Formula  Space group  Method  Result  experiment
YIr2Si2  I4/mmm  r2SCAN  calculated band gap with spin-orbit coupling 0.00 eV  YIr2Si2 (P4/nmm): band gap 0 eV (a metal, no gap)
MgAu5Zn  P4/mmm  r2SCAN  mean Bader basin volume (Mg) 5.6 Å³; mean Bader basin volume (Au) 21.5 Å³; mean Bader basin volume (Zn) 10.8 Å³  -
Sr2AlMoO6  I4/mmm  r2SCAN+U shifted to the HSE06 gap  refractive index at long wavelengths 2.18; electronic permittivity 4.75; refractive index at 589 nm 2.28; birefringence at long wavelengths 0.122; birefringence at 589 nm 0.133; onset of direct absorption at 1 per μm 3.14 eV  -
cadmium oxide (CdO)  P63/m, hexagonal  r2SCAN  field gradient Vzz (Cd) 13.0 ×10²¹ V/m²; field gradient's asymmetry (Cd) 0.61; field gradient Vzz (O) -2.50 ×10²¹ V/m²; field gradient's asymmetry (O) 0.83; quadrupole coupling size (O) 1.55 MHz; highest NQR line (O) 0.421 MHz  -
K3Nb2AsSe11  Cc, monoclinic  r2SCAN+rVV10  mean Bader charge (K) 0.84 e; mean Bader charge (Nb) 1.72 e; mean Bader charge (As) 0.44 e; mean Bader charge (Se) -0.58 e  -
EuNp(PO4)2  P-1  r2SCAN+U  electrons per atom (filled shells, Np 5f) 3.9; band centre from the Fermi level (filled shells, Np 5f) -1.04 eV; electrons per atom (filled shells, P 3p) 1.0; band centre from the Fermi level (filled shells, P 3p) -7.10 eV; electrons per atom (filled shells, O 2p) 4.9; band centre from the Fermi level (filled shells, O 2p) -4.75 eV  -
Ta4Mn5Al  P4/mmm, tetragonal  r2SCAN  permittivity at 633 nm (ε1) 8.9; permittivity at 633 nm (ε2) 30  -
Mn4GeC2As  P-6m2, hexagonal  r2SCAN  mean Bader charge (Mn) 0.96 e; mean Bader charge (Ge) -0.44 e; mean Bader charge (C) -1.39 e; mean Bader charge (As) -0.62 e  -
Pb3O2I2  Pnma, orthorhombic  r2SCAN+rVV10  nearest neighbours (Pb–O) 2.24 Å; nearest neighbours (Pb–I) 3.20 Å  -
SrNbF6  R-3m, rhombohedral  r2SCAN  mean Bader charge (Sr) 1.77 e; mean Bader charge (Nb) 2.75 e; mean Bader charge (F) -0.75 e  -
VNi9Ga2  P4/mmm, tetragonal  r2SCAN  unscreened plasma energy of free electrons 2.45 eV; least unscreened plasma energy over polarisations 2.21 eV; lowest plasmon 13.29 eV; plasmonic quality −ε1/ε2 at 633 nm 0.42; sunlight absorbed by an opaque piece 32 %; daylight through a 10 nm film 14 %  -
Rb2CuBr2Cl2  Cmce  HSE06  calculated band gap 2.37 eV  optical gap 1.88 eV (powder, called the band gap by the source)
YAu4Sn  P6/mmm, hexagonal  r2SCAN  width of hyperbolic range 0.00 eV; mean interband ε2 from 800 to 2500 nm 50  -
TlMnF6  P-1  r2SCAN+U shifted to the HSE06 gap  onset of direct absorption at 1 per μm 4.28 eV; calculated onset above band gap 1.03 eV; onset of direct absorption at 10 per μm 4.44 eV; direct absorption at 589 nm 0.00 per μm; efficiency of an ideal solar cell 0.5 μm thick by direct absorption 0.3 %  -
NaAu(IO3)4  P21/c  r2SCAN  electron density of states mass 13 m_e; effective density of conduction states at 300 K 1.2e+21 per cm³; distance to the next conduction band 0.00 eV; hole mass 7.7 m_e; hole density of states mass 8.5 m_e; effective density of valence states at 300 K 6.2e+20 per cm³  -
MgNi2Ga  P4/mmm, tetragonal  r2SCAN  states at the Fermi level per eV per atom of its element (Ni 3d) 0.67; states at the Fermi level per eV per atom of its element (Ga 4s) 0.056; states at the Fermi level per eV per atom of its element (Ga 4p) 0.29  -